| Crystal | Space group | Case | Functional | Remark | Result | lab value |
|---|---|---|---|---|---|---|
| KTlSnF6 | P3m1 | - | PBE | - | lowest optical phonon frequency at Γ (imaginary shown as negative) -42.66 cm^-1; average high-frequency dielectric constant 2.459; orientationally averaged refractive index in the long-wavelength limit 1.568; optical anisotropy Δn (ne − no) -0.026 | - |
| stannite-type CuZn2GaS4 | - | - | r²SCAN | - | lowest optical phonon frequency at Γ (imaginary shown as negative) 87.40 cm^-1; average high-frequency dielectric constant 6.295; orientationally averaged refractive index in the long-wavelength limit 2.509 | - |
| Pb2CaI6 | P3m1 | - | SevenNet-l3i5+D3(BJ) (machine-learned potential) | - | lowest optical phonon frequency at Γ (imaginary shown as negative) 10.97 cm^-1 | - |
| CoPtGeSi | Pm | - | MACE-MPA-0 (machine-learned potential) | - | lowest optical phonon frequency at Γ (imaginary shown as negative) 73.65 cm^-1 | - |
| α-KHF2 | I4/mcm | -1.5% uniaxial strain along [100] | PBE | - | lowest optical phonon frequency at Γ (imaginary shown as negative) 100.4 cm^-1; average high-frequency dielectric constant 1.878; orientationally averaged refractive index in the long-wavelength limit 1.370 | unstrained KHF2 (I4/mcm): refractive index 1.352 (at 589 nm, middle principal value) |
| Cd6STe5 | No. 115 | - | Stillinger-Weber (force field) | - | lowest optical phonon frequency at Γ (imaginary shown as negative) 35.80 cm^-1 | - |
| Al4PAs3 | No. 38 | - | PBE | - | lowest optical phonon frequency at Γ (imaginary shown as negative) 74.79 cm^-1; average high-frequency dielectric constant 9.199; orientationally averaged refractive index in the long-wavelength limit 3.033 | - |
| L10 TiGa | P4/mmm | +0.8% biaxial strain in the (001) plane | SevenNet-0 (machine-learned potential) | - | lowest optical phonon frequency at Γ (imaginary shown as negative) 163.8 cm^-1 | - |
| CoZn | No. 187 | +2.25% biaxial strain in the (0001) plane | PBEsol | - | lowest optical phonon frequency at Γ (imaginary shown as negative) 138.7 cm^-1 | - |
| GeSi3 | No. 11 | - | Tersoff (force field) | - | lowest optical phonon frequency at Γ (imaginary shown as negative) 127.8 cm^-1 | - |
| In3AlP3Sb | Amm2 | - | r²SCAN | - | lowest optical phonon frequency at Γ (imaginary shown as negative) 52.14 cm^-1 | - |
| Cd2AgZn | No. 225 | - | PBE | - | lowest optical phonon frequency at Γ (imaginary shown as negative) 86.36 cm^-1 | - |
| MgCdPI | No. 156 | +0.5% biaxial strain in the (0001) plane | PET-OMAD-S+D3(BJ) (machine-learned potential) | - | lowest optical phonon frequency at Γ (imaginary shown as negative) 33.14 cm^-1 | - |
| Ir4GeSi3 | R3 | - | PET-OMat-S (machine-learned potential) | - | lowest optical phonon frequency at Γ (imaginary shown as negative) 95.88 cm^-1 | - |
| TiScO3 | No. 161 | - | MACE-MPA-0 (machine-learned potential) | - | lowest optical phonon frequency at Γ (imaginary shown as negative) 187.4 cm^-1 | - |
| CdHgSSe | No. 156 | +1.6% uniaxial strain along [0001], other dimensions held | PBEsol+D3 | - | lowest optical phonon frequency at Γ (imaginary shown as negative) 28.35 cm^-1 | - |
| fergusonite yttrium niobate | - | - | PBEsol | - | lowest optical phonon frequency at Γ (imaginary shown as negative) 134.1 cm^-1; average high-frequency dielectric constant 4.923; orientationally averaged refractive index in the long-wavelength limit 2.219 | - |
| Li5Cl4Br | No. 139 | at 4 GPa | r²SCAN+rVV10 | - | lowest optical phonon frequency at Γ (imaginary shown as negative) 73.31 cm^-1 | - |
| Ru3Sn2 | No. 166 | - | PET-OMat-S (machine-learned potential) | - | lowest optical phonon frequency at Γ (imaginary shown as negative) 57.22 cm^-1 | - |
| W3MoSe7Te | No. 8 | - | GFN1-xTB (tight binding) | - | lowest optical phonon frequency at Γ (imaginary shown as negative) 30.53 cm^-1 | - |
| alpha-quartz GeO2 | P3121 | - | PBEsol | - | lowest optical phonon frequency at Γ (imaginary shown as negative) 118.4 cm^-1; average high-frequency dielectric constant 3.176; orientationally averaged refractive index in the long-wavelength limit 1.782; optical anisotropy Δn (ne − no) 0.031 | refractive index 1.735 (quartz), size of the birefringence 0.04 (hexagonal); GeO2 (P42/mnm): electronic permittivity 4.1 (in the basal plane) |
| cubic perovskite STO | - | +0.5% uniaxial strain along [111] | rigid-ion Morse (force field) | - | lowest optical phonon frequency at Γ (imaginary shown as negative) 165.2 cm^-1 | - |
| NaMgHI2 | No. 10 | - | PBEsol | - | lowest optical phonon frequency at Γ (imaginary shown as negative) 40.37 cm^-1 | - |
| SiGe2C | P-4m2 | +1.5% uniaxial strain along [100], other dimensions held | PBEsol | - | lowest optical phonon frequency at Γ (imaginary shown as negative) 118.9 cm^-1 | - |
| CoAlO3 | R-3 | at 3 GPa | PBEsol | - | lowest optical phonon frequency at Γ (imaginary shown as negative) 311.3 cm^-1 | - |
| orthorhombic silicon diselenide | - | -1.5% biaxial strain in the (100) plane | LDA | doubtful: it relaxed to a cell whose proportions differ from the given one's by over 8% | lowest optical phonon frequency at Γ (imaginary shown as negative) 61.43 cm^-1 | - |
| CdHgTe2 | No. 156 | at 2 GPa | MACE-MPA-0+D3(BJ) (machine-learned potential) | - | lowest optical phonon frequency at Γ (imaginary shown as negative) 18.00 cm^-1 | - |
| MgZnSe2 | No. 156 | - | PBE | - | lowest optical phonon frequency at Γ (imaginary shown as negative) 37.63 cm^-1; average high-frequency dielectric constant 5.829; orientationally averaged refractive index in the long-wavelength limit 2.414 | - |
| BaTiTe2H2 | No. 25 | +2.25% biaxial strain in the (100) plane | SevenNet-0 (machine-learned potential) | - | lowest optical phonon frequency at Γ (imaginary shown as negative) -84.42 cm^-1 | - |
| MgIn2TiS6 | No. 146 | on the lattice of MgBi2TiS6 | PBEsol | - | lowest optical phonon frequency at Γ (imaginary shown as negative) 65.79 cm^-1 | - |
| Ta2WRu | No. 123 | +3% uniaxial strain along [110] | PBEsol | - | lowest optical phonon frequency at Γ (imaginary shown as negative) 87.44 cm^-1 | - |
| CdZn3O4 | Amm2 | - | PBE+D4 | - | lowest optical phonon frequency at Γ (imaginary shown as negative) 54.58 cm^-1 | - |